1. MoS2 (P63/mmc), carriers: holes: PBEsol, with HSE06's band energies hole mobility from full matrix elements, along the best axis 550 cm²/(V s), hole mobility in the basal plane 550 cm²/(V s), hole mobility along c, where the crystal is tetragonal, trigonal or hexagonal 250 cm²/(V s), weighted hole mobility, the mobility times the density-of-states mass to the power 3/2 230 cm²/(V s), momentum relaxation time of holes 170 fs, size of the Seebeck coefficient with 10¹⁸ holes per cm³, by that model 390 μV/K
2. AgPb2IO6 (Pa-3): r2SCAN+U volume 15.1 Å³ per atom
3. SrLaAlHfO6 (R3): r2SCAN, of the electrons alone, at long wavelengths birefringence 0.037, refractive index 2.053
4. Ga4Sb3Se4 (P312): r2SCAN+rVV10 volume 29.4 Å³ per atom
5. ScGa7N8 (Cm): r2SCAN bulk modulus 187 GPa
6. AgCuZnAlS4 (I-4), wavelength: 1064, thickness: 10: r2SCAN+rVV10 least plasma energy over polarisations 0.65 eV, ratio of the second-greatest to the greatest of the three principal plasma energies 1, width of the clear window above the lowest plasmon 0.00 eV, reflectance at 1064 nm 40 %, plasmonic quality −ε1/ε2 at 1064 nm 0.47, lightness L* 42
7. sulvanite-type copper vanadium selenide: r2SCAN density 5.32 g/cm³, energy above competing phases -124 meV/atom, cohesive energy 3.88 eV/atom
8. hexagonal molybdenum monophosphide: PBEsol resistivity at 300 K of a square wire 8 nm wide, with spin-orbit coupling 16.4 μΩ cm
9. Ti3Ru3AsP2 (P3), spin-orbit: if heavy: anisotropic Eliashberg theory in r2SCAN superconducting temperature by anisotropic Eliashberg theory in r2SCAN, with any correction for spin-orbit coupling 24.1 K
10. β-carborundum, temperature: 300, carriers: electrons, doping: 19: AMSET in r2SCAN mobility of electrons at 300 K by AMSET 2988 cm²/(V s), Seebeck coefficient with 10¹⁹ electrons per cm³ at 300 K by AMSET -249 μV/K, peak power factor with electrons at 300 K by AMSET 32.1 μW/(cm K²) [experimental value: electron mobility 800 cm²/(V s) (295 K, Hall mobility)]
11. Cu2CdSiTe2S2 (C2): r2SCAN energy of formation -0.40 eV per atom
12. SrAgTeF (P4/nmm): r2SCAN density 6.24 g/cm³, energy above competing phases -16 meV/atom, cohesive energy 4.11 eV/atom
13. ErZrRu2 (Fm-3m): r2SCAN+U (remark: 4f moments left out) net moment 0.00 μB per atom
14. Sc6WO12 (R-3), temperature: 300: Boltzmann equation in PET-MAD, on a structure that the potential relaxed and DFT didn't mean lattice thermal conductivity at 300 K by the Boltzmann equation in a learned potential 2.51 W/(m K), lattice thermal conductivity in its best direction at 300 K by the Boltzmann equation in a learned potential 2.53 W/(m K), lattice thermal conductivity in its worst direction at 300 K by the Boltzmann equation in a learned potential 2.51 W/(m K), ratio of the best direction's lattice thermal conductivity to the worst's at 300 K by the Boltzmann equation in a learned potential 1.01, mean lattice thermal conductivity with one isotope of each element at 300 K by the Boltzmann equation in a learned potential 2.51 W/(m K), mean width of the phonons, as a share of their frequency, at 300 K by the Boltzmann equation in a learned potential 3.54 %
15. SiTe2O8 (P21): r2SCAN+rVV10 energy of formation -1.45 eV per atom
16. Pr2Co2Al (C2/c), (11-1)-oriented surface: r2SCAN surface energy 1.03 J/m²